Computed values

crystal  symmetry  functional  result  measured
murdochite-type Ni₆MnO₈  Fm3̄m, no. 225  r2SCAN+U  calculated Eg^dir 2.72 eV  -
Cs2PdCl4  P4/mmm  HSE06  calculated Eg^dir 3.36 eV  -
hexagonal LiBaBi  P6̄2m, no. 189  r2SCAN+rVV10  calculated Eg^dir 0.91 eV  -
tetragonal K₃U₄O₁₂  P4/nmm, no. 129  r2SCAN+U  calculated Eg^dir 1.45 eV  -
Zn2TeCl2  P212121  HSE06  calculated Eg^dir 3.65 eV  -
tetragonal NaTl₂LuF₆  I4/m, no. 87  HSE06  calculated Eg^dir 5.65 eV; calculated Eg^SOC 5.44 eV; mass per unit volume 6.85 g/cm³; energy above the lowest-energy combination of other phases -7 meV atom⁻¹  -
Sn2SeS  P21/m  HSE06  calculated Eg^dir 1.41 eV  -
cubic sodium hexabromoplatinate(IV)  Fm3̄m, no. 225  HSE06  calculated Eg^dir 1.90 eV  -
monoclinic lanthanum diarsenide  P2₁/c, no. 14  HSE06  calculated Eg^dir 1.21 eV  -
monoclinic SiPNCl₆  C2/m, no. 12  HSE06  calculated Eg^dir 4.55 eV  -
rhombohedral barium yttrium tantalate  R3̄, no. 148  HSE06  calculated Eg^dir 5.17 eV; mass per unit volume 7.09 g/cm³; energy above the lowest-energy combination of other phases -64 meV atom⁻¹  Ba2YTaO6 (Fm-3m): band gap 4.6 eV (powder, diffuse reflectance)
triclinic AgTaCl₇  P1̄, no. 2  r2SCAN+rVV10  calculated Eg^dir 2.33 eV  -